Formula  Space group  Case  experimental value  Theory  Result
monoclinic In2Na2GeSe6  #9  r2SCAN+rVV10 optimized structure  band gap = 2.47 eV (monoclinic)  DD-r2SCANH with spin-orbit coupling  theoretical VBM–CBM gap 2.84 eV
orthorhombic CdCs2Ge3Se8  #19  -  -  r2SCAN-L  ΔHf -0.72 eV atom⁻¹
cubic GdRh intermetallic  #221  -  -  r²SCAN  Gd spin moment 7.10 μB; Rh spin moment 0.38 μB
Na3Si17  Fd-3m  -  -  rVV10  cell volume per atom 20.5 Å³/atom
orthorhombic barium indium selenide (Ba2In2Se5)  #61  -  -  vdW-DF2  ΔHf -1.32 eV atom⁻¹
rhombohedral Be2SiO4  #148  -  formation enthalpy = -2145 kJ/mol (trigonal)  rev-vdW-DF2  ΔHf -2.93 eV atom⁻¹
monoclinic LaSbS2Br2  #14  r2SCAN+rVV10 optimized structure  -  HSE06 with spin-orbit coupling  theoretical minimum direct band gap 2.97 eV
hexagonal lutetium germanide (Lu5Ge3)  #193  -  formation enthalpy = -744.8 kJ/mol (298.15 K)  GGA-PBE  ΔHf -0.77 eV atom⁻¹